Crystal  Symmetry  System  Method  Remark  Result  measured
IrNi2Cu2  I4/mmm  -  GGA-PBE  -  density of states within about 0.2 eV of the Fermi energy 1.396 states/eV per atom; near-E_F spin polarization -47.82 %; highest spin magnetic moment among all atomic sites 0.505 μ_B  -
InAlGe  P63/mmc  at 2 GPa  GGA-PBEsol  -  ΔV/V_0 -4.540 %  -
manganese telluride  Fm-3m  -  HSE06  not the ground state; doubtful: the k-mesh, or the interpolation on it, may be too coarse  magnetic moment 2.48 Bohr magnetons per atom  -
K4BeP2  R-3m  -  GGA-PBE  -  D_calc 1.648 g/cm3; average nearest-neighbor distance 2.750 Å; lattice parameter along the a axis 5.603 Å; lattice parameter c 25.28 Å; Be-site bond length averaged over the 2 nearest neighbours 1.996 Å  a = 5.588, c = 25.132 Å
Li3Eu2NbC4  C2/c  -  PBE+U  -  magnetic moment 0.00 Bohr magnetons per atom  -
CoNi2Si6  Immm  uniaxial strain ∥ [100]: +3%  GFN1-xTB (tight binding)  -  atomic volume 14.5 A^3/atom  -
TiSeTe  R3m  -  PBE+D3(BJ)  -  atomic volume 23.6 A^3/atom  -
double perovskite BYNO  -  +2% biaxial (111) strain at constant perpendicular cell length  LAK  doubtful: the result may have an error that comes from the set-up or the analysis  average electron effective mass 0.81 mₑ  -
ordered Mg0.5Cd0.5Te0.25Se0.75  R3m  -  PET-OMat-S (machine-learned potential)  -  formation energy from the elements -0.85 eV/atom  -
HfTi2NbN4  P4mm  +0.75% (100) biaxial strain  PET-MAD-S 1.6 (machine-learned potential)  -  atomic volume 10.6 A^3/atom  -
hcp zinc  -  -  GGA-PBEsol  -  in-plane ρ_0 × λ (⊥ c) 10.42 10⁻¹⁶ Ω m²; c-axis resistivity–mean free path product 7.457 10⁻¹⁶ Ω m²  -
Ta2Cr3CN4  Amm2  -  revPBE  -  computed electronic band gap 0.00 eV  -
CuMnO2  P-1  at 4.5 GPa  CHGNet 0.3.0 (machine-learned potential)  -  atomic volume 11.5 A^3/atom  CuMnO2 (C2/m) at ambient pressure: volume 11.38 Å³/atom (diffraction)
Pb2ZrRuO6  Fm-3m  -  GGA-PBEsol  -  formation energy from the elements -1.81 eV/atom  -
CsTi2P2  I4/mmm  -  GGA-PBEsol  -  density of states within about 0.2 eV of the Fermi energy 0.610 states/eV per atom  -
YAl4BN6  P3m1  -  HSE06@PBE  -  computed electronic band gap 3.20 eV  -